Simulation summary

Sb4O2S2TeSe (space group Cm), -2% uniaxial strain along [010] / rVV10 / calculated lowest direct bandgap 0.611 eV
monoclinic magnesium titanate (space group C2/m, #12) / DFT-HSE06 / calculated bandgap 5.26 eV; vs observed: MgTiO3 (geikielite, R-3): band gap = 3.7 eV
tetragonal AsS3Y4 (space group I4/mmm, #139) / PET-MAD-S 1.6 (machine-learned potential) (remark: without LO-TO splitting) / highest-frequency Γ mode without LO–TO splitting 267 1/cm
cubic Ni3Ta (space group Pm-3m, #221) / LAK / average volume per atom 12.8 Å³/atom; vs observed: Ni3Ta (Pmmn): volume = 12.22 Å³/atom (diffraction)